Simulation summary

With DFT-LDA, we obtain for Zn2SCl2 (P-3m1, trigonal) an average volume per atom of 18 Å³/atom.
With rev-vdW-DF2, we obtain for Na3Ag3Sb2 (R-3m, rhombohedral) (+1% uniaxial strain along [0001]) an average volume per atom of 26 Å³/atom.
With rigid-ion Morse (force field), we obtain for Mg3ZnO4 (P3m1, trigonal) (-0.75% biaxial strain in the (0001) plane) an average volume per atom of 12 Å³/atom.
With HSE06 hybrid DFT, we obtain for Ta2SiGe3 (P3m1, trigonal) an average volume per atom of 23 Å³/atom.
With PBEsol+D3(BJ), we obtain for Sr4BaO5 (I4/mmm, tetragonal) an average volume per atom of 17 Å³/atom.
Calculations on BeSe (P4/nmm, tetragonal) (-0.5% uniaxial strain along [100]) with DFT-LDA yield an average volume per atom of 18 Å³/atom.
Calculations on Cd3ZnTe4 (Amm2, orthorhombic) (+1.5% uniaxial strain along [100]) with r2SCAN meta-GGA yield an average volume per atom of 34 Å³/atom.
With MACE-MPA-0 (machine-learned potential), we obtain for Ca3Al4Cd2 (P-62m, hexagonal) an average volume per atom of 24 Å³/atom.
With optB88-vdW, we obtain for CaLa2Ir (R3m, rhombohedral) (at 6 GPa) an average volume per atom of 30 Å³/atom.
Calculations on Cu2CdTiS4 (I-42m) with r2SCAN meta-GGA yield an average volume per atom of 20 Å³/atom.
With DFT-LDA, we obtain for ZnGa2SeSTe2 (P1, triclinic) an average volume per atom of 25 Å³/atom.
With BEEF-vdW, we obtain for AgCu2GaS4 (I-42m) an average volume per atom of 20 Å³/atom.
Calculations on CsAgPo (P4/nmm, tetragonal) with PBEsol+D3(BJ)-ATM+SOC yield an average volume per atom of 34 Å³/atom.
With GFN1-xTB (tight binding), we obtain for SnC6Si (P3m1, trigonal) an average volume per atom of 9 Å³/atom.
With PET-OMAD-S (machine-learned potential), we obtain for GaAl3AsSb3 (P3m1, trigonal) (+1.2% uniaxial strain along [0001]) an average volume per atom of 28 Å³/atom.
With DFT (PBEsol), we obtain for NbP2 (C2/m, monoclinic) an average volume per atom of 16 Å³/atom.
With DFT (PBEsol), we obtain for MgCd4SeTe4 (Imm2, orthorhombic) an average volume per atom of 33 Å³/atom.
Calculations on CdPbTe2 (R3m, rhombohedral) with vdW-DF2 yield an average volume per atom of 46 Å³/atom.
Calculations on GeS2 (I-42d) (+2.4% biaxial strain in the (110) plane) with HSE06 hybrid DFT yield an average volume per atom of 25 Å³/atom. Experimentally, unstrained GeS2 (I-42d) has a volume of 22.88 Å³/atom (diffraction).
With MACE-MPA-0 (machine-learned potential), we obtain for Ta2WSiC4 (P3m1) an average volume per atom of 13 Å³/atom.
With r2SCAN+rVV10, we obtain for IrPdHf2 (Fm-3m) an average volume per atom of 17 Å³/atom.
With DFT-LDA, we obtain for TaRu3AlZn (I4/mmm, tetragonal) an average volume per atom of 14 Å³/atom.
With TM, we obtain for PtRhCu2 (Fm-3m, cubic) an average volume per atom of 13 Å³/atom.
With HISS, we obtain for In3AsSb2 (P6_3mc, hexagonal) an average volume per atom of 32 Å³/atom.
Calculations on PbCd2SeS2 (Cm, monoclinic) with r2SCAN meta-GGA yield an average volume per atom of 29 Å³/atom.
With DFT (PBEsol), we obtain for Ag2CO3 (P2_1/m, monoclinic) (+0.75% biaxial strain in the (010) plane) an average volume per atom of 12 Å³/atom. When unstrained Ag2CO3 (P21/m) is measured, the volume is 12.57 Å³/atom (diffraction).
With HSE06 hybrid DFT, we obtain for PdAuIn (Imma, orthorhombic) an average volume per atom of 21 Å³/atom.
Calculations on Lu2CCl2 (R-3m, rhombohedral) with optB88-vdW yield an average volume per atom of 20 Å³/atom.
Calculations on h-MgO (P63/mmc) (-1.5% biaxial strain in the (11-20) plane) with r2SCAN meta-GGA yield an average volume per atom of 11 Å³/atom. In experiments on unstrained MgO (Fm-3m), the volume is 9.34 Å³/atom (diffraction).
Calculations on Hf3GeSn2 (P3m1, trigonal) with HSE06 hybrid DFT yield an average volume per atom of 25 Å³/atom.
Calculations on SrHg3Ga (I4mm, tetragonal) with HSE12 yield an average volume per atom of 26 Å³/atom.
Calculations on In2Al3As2Sb3 (R3m) with DFT (PBEsol) yield an average volume per atom of 29 Å³/atom.